Within r2SCAN meta-GGA, S substituting for O (next to 1 Ir) in Ba2IrO4 in I4/mmm (1 in 20) is found to have a substitution energy of 2.06 eV. Within DFT (PBEsol), Zn5Cd3S8 in Cm is found to have an average distance d_avg from Zn to the 4 nearest atoms of 2.338 Å and an average distance d_avg from Cd to the 4 nearest atoms of 2.503 Å. The neutral point defect V(Se) (site 2 of 2) in Pt3S2Se2Te2 in P3m1 (36-atom supercell) was studied in r2SCAN+rVV10 (remark: doubtful), where its density of states within about 0.4 eV of the Fermi energy equals 0.289 states/eV per atom. Within PET-OMat-S (machine-learned potential), the HgGa4P4Se (11-20) surface in R3m (film thickness 5.8 Å) is found to have a γ_surf of 0.58 J m-2. Within HSE06 hybrid DFT, the point defect Cd(Ag) (4-fold site) in Ag6SiSO8 in I41/amd (1 out of 12) is found to have a calculated width of the largest electronic gap close to EF of 0.967 eV and a calculated energy gap between occupied and unoccupied states of 0.000 eV. Within vdW-DF-cx, the neutral point defect V(Ta) (site 1 of 3) in Ta3W3Mo in Cm (28-atom simulation cell, with respect to the elemental phases) (remark: doubtful: it includes the strain energy of another functional's geometry) is found to have an E_form of 3.95 eV. AuGaTe2 in I-42d was studied in PET-OMat-S+D3(BJ) (machine-learned potential), where its ΔHf equals -0.16 eV atom⁻¹. A neutral Sb vacancy in BaZnBiSb in C2/m (32-atom cell, from the pure elements) was studied in optB88-vdW (remark: doubtful: it includes the strain energy of another functional's geometry), where its E_form equals 1.67 eV. Within BLYP+D3(BJ), Al2InGaN4 in I-4 is found to have an average volume per atom of 12.0 Å³/atom. the Zr2Ge (100) surface in I4/mmm (film thickness 7.8 Å) was studied in optPBE-vdW, where its density of states within about 0.2 eV of the Fermi energy equals 1.229 states/eV per atom. The neutral point defect Nb(i) in VNbMo2O10 in P4mm (28-atom supercell) was studied in r2SCAN meta-GGA, where its density of states within about 0.4 eV of the Fermi energy equals 0.145 states/eV per atom, its DOS spin polarization near EF equals 28.30 %, its net spin magnetic moment per cell equals 2.967 μB and its largest local spin magnetic moment μ_spin equals 1.291 μB. Within DFT (PBEsol), the point defect Ta(W) in WGe2 in I4/mmm (1 out of 9) is found to have a density of states within about 0.4 eV of the Fermi energy of 0.292 states/eV per atom. Zn2CdHg2Se2Te3 in P1 was studied in PET-MAD-S 1.6+D3(BJ) (machine-learned potential), where its ΔHf equals -0.46 eV atom⁻¹. Within HSE06 hybrid DFT, the point defect Si(C) in beta-CdC2O4 (Si doping level: 12.5%) is found to have a cell length a of 6.087 Å, a b of 5.360 Å, a unit-cell parameter c of 6.590 Å, an average distance from the impurity site to the 2 nearest atoms of 1.581 Å and a relative change in volume per atom of 3.189 %. The point defect Ga(Sn) (site 2 of 3) in MgSn5Te6 in C2/m (1 out of 15) was studied in PET-MAD-S 1.6 (machine-learned potential), where its substitution energy equals 0.19 eV. the Ge5Si (10-10) surface in P-62m (H-terminated 11.9 Å slab) was studied in TM (remark: doubtful: the run may have ended in a false, metastable or unconverged electronic or spin state), where its E_vac − E_CBM equals 3.65 eV. The neutral point defect V(Se) in PbSe in P-3m1 (36-atom supercell) was studied in M06-SX (remark: doubtful: the cells may differ in a second way, such as a distortion that only some of them made, so their differences needn't come from the stated change), where its calculated width of the largest electronic gap close to EF equals 0.498 eV and its calculated energy gap between occupied and unoccupied states equals 0.498 eV. As measured, undoped PbSe (rocksalt, Fm-3m) has a band gap of 0.18 eV (82 K, optical absorption). S substituting for N (site 3 of 7) in ScGa3Al3N7 in Cm (1 in 21) was studied in HSE06 hybrid DFT, where its substitution energy equals 2.31 eV. Within PET-OMat-S (machine-learned potential), CrNi2Rh in P4/mmm is found to have an average volume per atom of 12.0 Å³/atom. Within r2SCAN meta-GGA, the Sc2O (100) surface in I41/amd (film thickness 10.9 Å) is found to have a γ_surf of 1.28 J m-2. A (111)-oriented surface of ceria (CeO2) in Fm-3m (film thickness 12.5 Å) was studied in HSEsol, where its ionisation energy equals 7.30 eV. Experimentally, CeO2 (Fm-3m) has an ionisation energy of 7.55 eV (film, (111) face, photoelectron spectroscopy). The neutral point defect Te(i) in W2TiMoTe8 in P-6m2 (36-atom supercell) was studied in rVV10 (remark: doubtful: the cells may differ in a second way, such as a distortion that only some of them made, so their differences needn't come from the stated change), where its density of states within about 0.4 eV of the Fermi energy equals 0.289 states/eV per atom. The point defect Cl(Se) (site 2 of 2) in Y8GaSe4S3 in R-3m (1 out of 8) was studied in r2SCAN meta-GGA, where its cell length a equals 8.007 Å, its unit-cell parameter c equals 20.01 Å, its average distance from the impurity site to the 6 nearest atoms equals 3.012 Å and its relative change in volume per atom equals -0.253 %. AgCu8 in I4/mmm was studied in r2SCAN+SOC, where its density of states within about 0.4 eV of the Fermi energy equals 0.279 states/eV per atom. A sheet of Pt3TiTeSe7 in Cm (1 layer) was studied in r2SCAN+rVV10 (remark: doubtful), where its E_vac − E_CBM equals 5.13 eV. Within r2SCAN meta-GGA, the neutral point defect V(Cl) (site 1 of 3) in TlZnCl3 in Cc (30-atom supercell) is found to have an average outward displacement of the defect's nearest neighbors of -0.394 Å and a maximum host-atom displacement of 1.206 Å. Within HISS, the neutral point defect V(W) (next to 6 Ta and 2 W) in Ta3W5 in Im-3m (32-atom supercell) is found to have a density of states within about 0.4 eV of the Fermi energy of 0.519 states/eV per atom. Within MACE-MPA-0+D3(BJ) (machine-learned potential), the point defect Bi(Te) (site 1 of 3) in Mg2CdTe3 in Cc (1 out of 18) is found to have a substitution energy of 1.68 eV. The neutral point defect V(Al) (site 2 of 4) in Hf3NbAl8 in R3m (48-atom supercell) was studied in SG4, where its density of states within about 0.4 eV of the Fermi energy equals 0.379 states/eV per atom. Within DFT (PBEsol), Cs2Rh2SeS3 in Cm (remark: doubtful) is found to have a me* of 0.34 m_e. Within HSE06 hybrid DFT, the point defect Cu(Ni) in Ru5Ni in R32 (1 out of 4) is found to have a substitution energy of 0.39 eV. the perovskite NaOsO3 (100) surface (film thickness 8.0 Å) was studied in r2SCAN+rVV10, where its work function equals 4.76 eV.